Calculated properties

MACE-MPA-0 (machine-learned potential) predicts that a neutral Pb_S center in Pb₂MgS₂Se (space group P3̄m1, No. 164) (24-atom supercell, elemental reference states) has a defect formation energy of 2.96 eV.
LDA gives RhTi₂ (space group I4/mmm, No. 139) a N(E) within ~0.4 eV of EF of 0.677 states/eV per atom.
r²SCAN+SOC gives a neutral Va_Al center (next to 8 Al and 4 Mo) in Al₄MoTi (space group I4̄m2, No. 119) (simulation box of 48 atoms) a N(E) within ~0.4 eV of EF of 0.564 states/eV per atom.
HSE03 predicts that a (0001)-oriented surface of CuAg₈ (space group P3̄1m, No. 162) (13.9 Å slab) has a work function of 4.30 eV.
MS2 predicts that In₂CoZr₃Hf₃ (space group P6̄2m, No. 189) (remark: doubtful: it includes the strain energy of another functional's geometry) has an E_mix (ref. Zr₆CoIn₂ and Hf₆CoIn₂, both P6̄2m) of 30.54 meV atom⁻¹.
rVV10 gives a neutral P_Zr center (site 3 of 3) in Zr₅P₂Se₄ (space group C2/m, No. 12) (simulation box of 33 atoms) a N(E) within ~0.4 eV of EF of 0.374 states/eV per atom.
HSE06+D3(BJ) predicts that a neutral Va_Te center (site 9 of 9) in BiSb₅Te₉ (space group P3m1, No. 156) (simulation box of 45 atoms) has a calculated maximum bandgap in the neighbourhood of the Fermi energy of 0.639 eV and a calculated energy gap between occupied and unoccupied states of 0.639 eV.
r2SCAN predicts that Ti substituting for Ta (next to 5 Ru and 3 Ta) in Ta2Ru (space group P-3m1) (1 in 24) has a cell parameter a of 4.521 angstrom, a unit-cell edge length c of 5.511 angstrom, a mean distance between the dopant and its 8 nearest neighbours of 2.761 angstrom and a lattice volume change on a per-atom basis of -0.297 %.
PBEsol gives an In_Sr center in α-strontium metatantalate (1 out of 4) a calculated maximum bandgap in the neighbourhood of the Fermi energy of 2.198 eV and a calculated energy gap between occupied and unoccupied states of 0.000 eV. As measured, undoped SrTa2O6 (Pnma) has a band gap of 4.4 eV (powder, diffuse-reflection absorption spectroscopy).
r2SCAN gives a (100) film of Ta4Mo (about 11 Å thick ({210} on the underlying cubic axes), with Nb for the outermost Ta) a work function of 3.89 eV.
r2SCAN predicts that a Ge_Al center in Al₃GaIn₂As₆ (space group P31m, No. 157) (1 out of 9) (remark: doubtful) has a net spin magnetization integrated over the cell of 0.498 μ_B and a largest local spin magnetic moment μ_spin of 0.063 μ_B.
HISS gives a (100)-oriented surface of GaRh₂V (space group I4/mmm, No. 139) (5.9 Å slab) a net magnetization of 0.49 Bohr magnetons per atom.
r²SCAN+SOC predicts that Sb substituting for Ca in CaMoO3 (space group Pnma) (25% Sb) has a N(E) within ~0.4 eV of EF of 0.476 states/eV per atom.
r2SCAN gives the (001) surface of cotunnite-type MnF2 (space group Pnma) (6.9 Å film) (remark: not the ground state; doubtful: the cells may differ in a second way, such as a distortion that only some of them made, so their differences needn't come from the stated change) an E_surf of 0.27 J m⁻².
HISS predicts that a (101̄0)-oriented surface of Al₄AgLaGe₂ (space group R3̄m, No. 166) (3.7 Å slab) has a N(E) within ~0.2 eV of EF of 0.462 states/eV per atom.
SevenNet-0 (machine-learned potential) predicts that a neutral Tlᵢ center in Tl₃La₅ (space group C2/c, No. 15) (32-atom supercell, Tl-rich conditions) has a defect formation energy of 0.26 eV.
PBEsol predicts that a (100)-oriented surface of Ni₂MgCa₂ (space group Immm, No. 71) (12.4 Å slab) has a calculated Eg of 0.00 eV.
PBEsol gives a (100)-oriented surface of ordered InP₀.₂₅As₀.₇₅ (space group Pmn2₁, No. 31) (4.3 Å slab) a calculated Eg of 1.56 eV.
HSE06 predicts that Pb substituting for Ga in In2GaAlN4 (space group P-42m) (1 in 4) (remark: doubtful: it includes the strain energy of another functional's geometry) has a substitution energy E_sub of 3.77 eV.
rMS-RPBEl predicts that Ga₂Mo₂C (space group P6₃/mmc, No. 194) has a N(E) within ~0.4 eV of EF of 0.420 states/eV per atom.
r2SCAN predicts that a (010)-oriented surface of ordered Mg₀.₂₅Cd₀.₇₅S₀.₅Te₀.₅ (space group Cm, No. 8) (10.9 Å slab) has a conduction band minimum below the vacuum level of 3.75 eV.
r2SCAN gives NbAlSrO₅ (space group C2/c, No. 15) a cell parameter a of 6.872 angstrom, a unit-cell parameter b of 9.131 angstrom and a unit-cell edge length c of 7.438 angstrom.
PBEsol gives a neutral La vacancy (20-fold site) in Mg2La3Al7 (space group R-3m) (48-atom cell, from the pure elements) a defect formation energy of 2.25 eV.
HSEsol gives a (110)-oriented surface of TiCsSeS₂ (space group P1̄, No. 2) (3.4 Å slab) (remark: doubtful: the k-mesh, or the interpolation on it, may be too coarse) an ionization potential (IP) of 3.70 eV.
r²SCAN+rVV10 predicts that vanadium at the molybdenum position in Ni₂MoSi₃ (space group Pmc2₁, No. 26) (1 out of 4) has a N(E) within ~0.4 eV of EF of 0.265 states/eV per atom.
rVV10 predicts that a sheet of YInSe3 (space group P3m1) (1 layer) (remark: doubtful: the gap is so narrow that the bands may be inverted) has an average electron effective mass of 0.16 mₑ.
PET-OMat-S (machine-learned potential) gives Hf5Fe4Cu (space group P4/mmm) a volume per atom of 15.7 Å³ per atom.
r²SCAN+D3(BJ) gives a Cd_Ga center in hexagonal gallium(II) sulfide (1 out of 16) (remark: doubtful: the moment doesn't fit the electron count, so bands are partly filled on this k-mesh) a net spin magnetization integrated over the cell of 0.570 μ_B and a largest local spin magnetic moment μ_spin of 0.065 μ_B.
PBEsol predicts that a neutral Va_As center (site 6 of 8) in ordered In₀.₁₂₅Ga₀.₃₇₅Al₀.₅As (space group Pm, No. 6) (64-atom supercell, elemental reference states) (remark: doubtful) has a defect formation energy of 3.83 eV.
r2SCAN gives a neutral S-on-Se antisite in Pb7S5Se2 (space group I4/mmm) (28-atom cell, from the pure elements) a defect formation energy of -0.03 eV.
r2SCAN predicts that Ta₂TiSi₂ (space group P4/mbm, No. 127) has a N(E) within ~0.2 eV of EF of 0.251 states/eV per atom.
HSE06 gives the (110) surface of NbMnCoGa (space group F-43m) (4.2 Å film) (remark: doubtful: it includes the strain energy of another functional's geometry) an E_surf of 1.25 J m⁻².